Computed values

Crystal	Space group	System	lab value	Theory	Remark	Result
MgLa2SiO6	I4/m	+2.4% biaxial strain in the (001) plane, other dimensions held	-	DFT (LDA)	-	theoretical bandgap energy 3.5 eV
Cu1 In2 Sn2	Fmm2	-	-	DFT (r2SCAN)	doubtful: it relaxed to a cell whose proportions differ from the given one's by over 8%	mean density of states in a window of roughly ±0.4 eV centred on E_F 0.440 states/eV per atom; highest zone-center phonon frequency of the computed cell 141.4 1/cm
ZrSi3C4	P-4m2	-	-	PET-MAD-S 1.6 (machine-learned potential)	-	cell volume per atom 12 Å³ per atom
ordered Mg₀.₅Hg₀.₅Se	Cm	-	-	DFT (LDA)	-	enthalpy of formation -0.8 eV per atom
K2Na2PbO4	C2/m	-	-	hybrid DFT (HSE06)	-	theoretical minimum direct band gap 2.430 eV
La1 Sn2	P-3m1	-	-	DFT-PBEsol	-	bulk resistivity × MFP, basal plane 11.90 10⁻¹⁶ Ω m²; product of resistivity and electron mean free path along the c direction 18.03 10⁻¹⁶ Ω m²
Mo1 P3 Ta1 W1	R3	-	-	DFT (r2SCAN)	-	cell volume per atom 15 Å³ per atom
CdSnTeO6	P312	-	-	DFT-PBEsol	-	Hill shear modulus 46.76 GPa; Hill-averaged Young's modulus 123.9 GPa; C11 253.1 GPa; C12 131.8 GPa; C13 67.60 GPa
K2NiF4-type Ba₂SnO₄	-	(001) plane strained biaxially by +1.6%	unstrained Ba2SnO4 (I4/mmm): volume 16.17 Å³/atom (diffraction)	DFT-PBEsol	-	cell volume per atom 17 Å³ per atom
ordered AlP₀.₂₅As₀.₇₅	Amm2	external pressure of 2 GPa	-	DFT (r2SCAN)	-	a 3.946 Å; length of lattice vector b 7.892 Å; lattice constant c 11.16 Å; density ρ 3.476 g/cm3; ⟨d_NN⟩ 2.398 Å; shortest As–neighbor distance in the first coordination shell 2.419 Å
ZnAl2O4 spinel	Fd-3m	-1% biaxial strain in the (110) plane	unstrained ZnAl2O4 (Fd-3m): volume 9.44 Å³/atom (diffraction)	PET-MAD-S 1.6 (machine-learned potential)	-	cell volume per atom 9 Å³ per atom
Ag2 Co1 In1 Pd1	P3m1	(0001) plane strained biaxially by +2.4%	-	hybrid DFT (HSE06)	-	lowest Γ-point phonon frequency excluding acoustic modes (imaginary reported as negative) 78.69 1/cm